Within GAM, monoclinic VSn2S4Se2 (space group Cm) (no spin) is found to have a density of states within about 0.4 eV of the Fermi energy of 0.524 states/eV per atom. Within HSE12, tetragonal CS2 (space group P4_2/mnm) is found to have a calculated minimum vertical band gap of 4.381 eV. Within GGA-PBEsol, hexagonal CrMnGe (space group P6_3/mmc) is found to have a mass density of 8.370 g/cm3, an average nearest-neighbor distance of 2.392 Å, a cell length a of 4.147 Å, a c-axis length of 4.783 Å and a mean distance d_avg of the 11 nearest atoms from the Mn site of 2.548 Å. monoclinic KTlO (space group C2/m) (+0.8% uniaxial strain along [100]) was studied in N12, where its effective mass of electrons equals 0.41 m_e. tetragonal Sc5Fe4Ga (space group P4/mmm) was studied in PET-OMat-S (machine-learned potential), where its incompressibility equals 78 GPa. Within PET-OMat-S (machine-learned potential), inverse Heusler Ti2FeGa (space group F-43m) (-1.2% uniaxial strain along [111]) is found to have an E(ε) − E(0) of 1.224 meV per atom and a longitudinal stress in uniaxial tension (+) or compression (−) of -2.278 GPa. Within MS2, rhombohedral Ba2SrIn3Si3H3 (space group R3) (remark: doubtful: it includes the strain energy of another functional's geometry) is found to have a ΔHf of -0.36 eV per atom. Within MS0, rhombohedral BaNiS2O8 (space group R-3) (on the lattice of BaNiSe2O8) is found to have a magnetic moment per atom of 0.17 Bohr magnetons per atom. Within RPA@PBEsol, Zr2Mn (space group I4/mmm) (remark: doubtful: it includes the strain energy of another functional's geometry) is found to have a ΔHf of -0.01 eV per atom. Within GGA-PBEsol, triclinic Cd2SnPbPAs3 (space group P1) (+1% biaxial strain in the (001) plane) is found to have a cell volume per atom of 28.2 Å3/atom. Within HSE, orthorhombic HMnOI (space group Cmc2_1) is found to have a calculated energy band gap of 2.30 eV. monoclinic RhMn3Ag2 (space group Pm) was studied in GGA-PBEsol, where its cell length a equals 4.631 Å, its b equals 4.509 Å, its c-axis length equals 4.767 Å, its mass density equals 9.220 g/cm3, its average nearest-neighbor distance equals 2.644 Å and its β angle of the conventional unit cell equals 119.0 deg. Within r²SCAN, CsSrBi (space group P4/nmm) (at 2 GPa) (remark: doubtful) is found to have a hole conductivity effective mass (directional harmonic mean) of 0.857 m_e. trigonal YMn2O6 (space group P-31m) was studied in TASK, where its density of states within about 0.2 eV of the Fermi energy equals 0.518 states/eV per atom, its spin polarization ratio near the Fermi energy equals 100 % and its max. atomic spin moment ms equals 2.894 μB. Ba2AgAuTe2F2 (space group P-4m2) was studied in GGA-PBEsol (remark: without LO-TO splitting), where its top zone-centre optical mode equals 231 cm^-1. orthorhombic CdSr2PtO5 (space group Immm) was studied in GGA-PBEsol, where its ΔHf equals -1.58 eV per atom. Within r2SCAN+D3(BJ), monoclinic ordered GaTe0.625Se0.375 (space group Pm) (Pm order with 36% unlike pairs) is found to have a ΔHf of -0.49 eV per atom. wolframite-type InTaO4 (+2.25% shear strain between [100] and [010]) was studied in HSE06@PBE, where its calculated minimum vertical band gap equals 5.627 eV. Within MS-B86bl, rhombohedral PtAgSn6 (space group R-3) (remark: doubtful: it includes the strain energy of another functional's geometry) is found to have a ΔHf of -0.12 eV per atom. cubic Au9In4 (space group P-43m) (+3% biaxial strain in the (001) plane) was studied in HSE, where its density of states within about 0.4 eV of the Fermi energy equals 0.204 states/eV per atom. trigonal Ca3Mg6Sb2NAs3 (space group P31m) was studied in sX-LDA, where its effective mass of electrons equals 0.16 m_e. Within GGA-PBEsol, cubic WPt7 (space group Fm-3m) is found to have a ΔHf of -0.08 eV per atom. B2 ZnZr was studied in PET-OMat-S (machine-learned potential), where its cell volume per atom equals 18.6 Å3/atom. When ZnZr (Pm-3m) is measured, the volume is 18.56 Å³/atom (diffraction). Within r²SCAN, tetragonal YRuPO (space group P4/nmm) (-0.5% biaxial strain in the (001) plane) is found to have a cell volume per atom of 15.5 Å3/atom. Within SevenNet-l3i5 (machine-learned potential), tetragonal Nb3Co2Cu2 (space group I4/mmm) (at 3 GPa) is found to have a cell volume per atom of 14.2 Å3/atom. monoclinic C6H4BrNO (space group P2_1) was studied in r2SCAN+D3(BJ)-ATM, where its hole conductivity effective mass (directional harmonic mean) equals 3.786 m_e. Within PBEsol+DMFT, Cr2Ir3Cu (space group P4/mmm) is found to have a highest long-lived on-site d-electron moment in the paramagnetic (PM) phase of 0.397 μB, a max. instantaneous d moment of 2.053 μB and a mass enhancement factor of 1.241. Within PET-OMat-S (machine-learned potential), rhombohedral In7NSb6 (space group R3m) is found to have a ΔHf of 0.06 eV per atom. Within rev-vdW-DF2, orthorhombic WZrS4 (space group Cmm2) is found to have a cell volume per atom of 20.1 Å3/atom. tetragonal Ta4Ru2NiAl9 (space group P4mm) (-4.5% biaxial strain in the (001) plane) was studied in DFT-LDA, where its density of states within about 0.4 eV of the Fermi energy equals 0.600 states/eV per atom. Cs2CuBrCl6 (space group I4/mmm) was studied in GGA-PBEsol, where its lowest ω_opt(Γ) (< 0 if imaginary) equals 34.62 cm^-1. trigonal CsGeO6Cl (space group P312) (-0.8% uniaxial strain along [11-20]) was studied in r2SCAN0, where its calculated minimum vertical band gap equals 5.499 eV.